DFT results

La3CuO2S3 (space group Pnma) by r2SCAN+D3 -> atomic volume 19.0 A^3/atom; vs lab value: volume 19.20 Å³/atom (diffraction)
Zn2Mo3O8 (space group P63mc), on the r2SCAN+U structure by mBJ -> calculated direct band gap 2.16 eV; vs lab value: smallest direct gap 1.9 eV (single crystal, photoelectrochemical photocurrent spectrum)
KAsSe2 (space group Cc) by revPBE -> enthalpy of formation -0.61 eV per atom
B1 yttrium monosulfide by PBE+D3 -> enthalpy of formation -2.17 eV per atom
long-period superstructure epsilon-Cu3Sn by PBE0 -> unit-cell parameter a 5.391 angstrom, cell length b 48.690 angstrom, unit-cell parameter c 4.368 angstrom; vs lab value: a = 5.519, b = 47.768, c = 4.332 Å (293 K, diffraction, on the paper's own axes)
Ti4Ni2O (space group Fd-3m) by r2SCAN+D4 -> bulk modulus B 175 GPa
6H-perovskite Ba3MgSb2O9 by DFT-HSE06 -> calculated direct band gap 4.93 eV
chalcopyrite CuInSe2 (space group I-42d) by SCAN -> bulk modulus B 62 GPa; vs lab value: bulk modulus 53.6 GPa (chalcopyrite)
Pd2Al (space group Pnma) by SCAN -> enthalpy of formation -0.92 eV per atom
RbY(TeO3)2 (space group Pnma) by BLYP -> calculated direct band gap 3.49 eV
zinc selenide by MS2 (remark: without LO-TO splitting) -> highest Γ-point phonon frequency 206 cm^-1; vs lab value: highest zone-centre phonon 205 cm⁻¹ (zinc blende, powder, 300 K, Raman scattering)
chalcopyrite zinc silicon phosphide by AM05 -> atomic volume 18.8 A^3/atom
Gd5Si3 (space group P63/mcm) by HSE06+D3 -> atomic volume 24.1 A^3/atom; vs lab value: volume 25.19 Å³/atom (diffraction)
NaBrO3 (space group P213) by vdW-DF-cx -> atomic volume 15.2 A^3/atom; vs lab value: volume 15.09 Å³/atom (diffraction)
orthorhombic antimony selenide by r2SCAN+D4 (remark: without LO-TO splitting) -> highest Γ-point phonon frequency 232 cm^-1; vs lab value: highest zone-centre phonon 213 cm⁻¹ (at 300 K, by Raman spectroscopy, on a single crystal)
B1 hafnium nitride by PBE0 -> enthalpy of formation -1.74 eV per atom; vs lab value: formation enthalpy -88.2 kcal/mol (B1, 298 K)